Cd3HgZn2Te6 [P3m1], at 0.5 GPa
functional: DFT-HSE06
calculated band gap: 1.1 eV

Be$_{2}$CdS$_{4}$Te$_{2}$Zn$_{3}$ [No. 1]
functional: DD-PBE0+SOC
calculated band gap: 2.5 eV

CdSe$_{6}$Zn$_{5}$ [No. 160]
functional: DD-RSH-CAM
calculated band gap: 2.4 eV
lab value: CdSe6Zn5 (alloy, F-43m): band gap = 2.43 eV (295 K, free-exciton photoluminescence)

SSn$_{6}$Te$_{5}$ [No. 164]
functional: DFT-PBEsol
calculated band gap: 0.0 eV

Ba3As2P4N8O6 [P-1], +2.4% uniaxial strain along [001], other dimensions held
functional: DFT-r2SCAN
calculated band gap: 4.2 eV

CaPbS$_{5}$Sn$_{3}$ [No. 44]
functional: DFT-HSE06
calculated band gap: 0.5 eV

ClK$_{3}$O$_{4}$Te [No. 215]
functional: MVS
calculated band gap: 4.3 eV

CrRuTaZr [No. 99]
functional: OFR2
calculated band gap: 0.0 eV